DFT results

crystal  space group  theory  sound velocity, longitudinal [km s⁻¹]  transverse sound velocity v$_{t}$ [km s⁻¹]  Θ$_{D}$ [K]  expt.
Yb  Fm$\bar{3}$m, no. 225  r²SCAN+rVV10  2.11  1.17  105  Yb (fcc, Fm-3m): longitudinal speed of sound = 1820 m/s; Yb (phase not stated): Debye temperature = 120 K (calorimetric, low-temperature limit)
Rh  Fm$\bar{3}$m, no. 225  OFR2  6.40  3.65  504  longitudinal speed of sound = 6190 m/s, transverse speed of sound = 3470 m/s, Debye temperature = 478 K (from elastic constants)
rock-salt RbBr  Fm-3m  LAK  2.88  1.54  139  longitudinal speed of sound = 2.59 km/s (at 298 K), transverse speed of sound = 1.37 km/s (B1, polycrystal), Debye temperature = 130 K (calorimetric, fit at T near theta/2)
sodium bromate  P213, cubic  BLYP  3.70  2.16  280  longitudinal speed of sound = 4 km/s (298 K), transverse speed of sound = 2.235 km/s (cubic, single crystal, 298 K, Hill average of single-crystal constants, adiabatic, ultrasonic pulse), Debye temperature = 247 K
Cr2AlC MAX phase  P63/mmc  rev-vdW-DF2  8.17  4.99  738  longitudinal speed of sound = 8000 m/s, or 8 km/s (approximate, from two later studies), transverse speed of sound = 4770 m/s (211 MAX phase), Debye temperature = 673 K (polycrystal, calorimetric, low-temperature heat capacity)
MnGa$_{4}$  Im$\bar{3}$m, no. 229  MS2  5.45  3.28  420  Debye temperature = 389 K (cubic PtHg4 type, calorimetric, relaxation calorimetry)
LiIn  Fd$\bar{3}$m, no. 227  SCAN  3.61  2.09  246  -
A15 Nb$_{3}$Au  -  optB86b-vdW  4.99  2.39  298  Debye temperature = 253 K (by calorimetry)
rock-salt MgO  -  vdW-DF-cx  9.51  5.95  920  longitudinal speed of sound = 9.708 km/s (rock salt, 298 K, Hill average of single-crystal elastic constants, ultrasonic pulse), transverse speed of sound = 6.04 km/s (rock salt, polycrystal), Debye temperature = 942 K (from elastic constants, from Voigt-Reuss-Hill speeds of measured elastic constants)
Er$_{3}$Al$_{5}$O$_{12}$ garnet  -  revPBE  6.96  4.05  599  Debye temperature = 630 K
fcc Al  -  BEEF-vdW  6.83  3.51  461  longitudinal speed of sound = 6.35 km/s (commercial-purity 2S-O), transverse speed of sound = 3.08 km/s (polycrystal, 293 K), Debye temperature = 394 K (moderate-temperature value)
TiRh  P4/mmm  rVV10  5.54  2.43  329  TiRh (phase not stated): Debye temperature = 383 K (calorimetric)